| Crystal | Space group | Case | Method | Remark | Result | observed |
|---|---|---|---|---|---|---|
| Sr2PtPd3 | R-3m | (10-10) in-plane biaxial strain of -0.8% | PET-MAD-S 1.6 (machine-learned potential) | without LO-TO splitting | maximum zone-center phonon frequency (no LO-TO splitting) 213 cm⁻¹ | - |
| LaPtSb | I4_1md | - | MACE-MPA-0 (machine-learned potential) | without LO-TO splitting | maximum zone-center phonon frequency (no LO-TO splitting) 174 cm⁻¹ | - |
| RuCoNiAl3 | P3m1 | - | PET-OMat-S (machine-learned potential) | - | volume 12 Å3/atom | - |
| Zn2GeTe4 | I-42m | uniaxial [100] strain of +1.5% | DFT (PBEsol) | - | wavenumber of the lowest-lying optical phonon at the Brillouin zone centre (negative if imaginary) 52.49 cm⁻¹ | - |
| KRb2Ag3Sb2 | R-3m | - | DFT (r2SCAN) | - | E_form -0.4 eV/atom | - |
| SrCuO2 | Cmcm | -2% biaxial strain in the (010) plane | DFT (r2SCAN) | doubtful: a missing or small moment may come from starting with too little spin, or none | near-Fermi-level density of states (DOS, window half-width ≈ 0.2 eV) 0.171 states/eV per atom | - |
| MoNiAl2 | P4/mmm | - | DFT (PBEsol) | doubtful: differences from other cells or methods may come from unequal k-meshes, smearings or other settings | wavenumber of the lowest-lying optical phonon at the Brillouin zone centre (negative if imaginary) 118.6 cm⁻¹ | - |
| CuAlSTe | Cc | +3% biaxial strain in the (001) plane | DFT (r2SCAN) | - | volume 23 Å3/atom | - |
| NaSrP | P-62m | - | PET-OMAD-S (machine-learned potential) | - | bulk modulus B 38 GPa | - |
| PtCl3I | C2/m | (001) in-plane biaxial strain of -2.4% | rVV10 | - | E_strained − E_unstrained 6.162 meV atom⁻¹; avg. in-plane stress (+ = tension) -1.690 GPa | - |
| ordered Na0.5Li0.5SnCl3 | R3 | - | HISS+SOC | - | volume 29 Å3/atom | - |
| Cu2ZnSnS4 | P-42m | - | PET-OMat-S (machine-learned potential) | - | Tr(κ_L)/3 at 300 K 8.068 W m-1 K-1; κ_L (⊥ c, 300 K) 8.348 W m-1 K-1; κ_L along the c axis at 300 K 7.506 W m-1 K-1; average lattice thermal conductivity of the isotopically pure crystal at 300 K 8.177 W m-1 K-1 | Cu2ZnSnS4 (I-4): thermal conductivity = 4.72 W/(m K) (300 K), thermal conductivity = 5.1 W/(m K) (single crystal, 295 K, 3-omega method) |
| ScBiSe2Cl2 | Cm | - | mBEEF | doubtful: it includes the strain energy of another functional's geometry | E_form -1.4 eV/atom | - |
| FeNiCu2 | I-4m2 | - | EAM (force field) | - | volume 12 Å3/atom | - |
| ZnAlAsSe | R3m | - | hybrid DFT (HSE06) | - | theoretical min. direct gap 2.445 eV | - |
| Mg2HgBe2S5 | I-4m2 | at a pressure of 1.5 GPa | DFT (PBEsol) | without LO-TO splitting | maximum zone-center phonon frequency (no LO-TO splitting) 574 cm⁻¹ | - |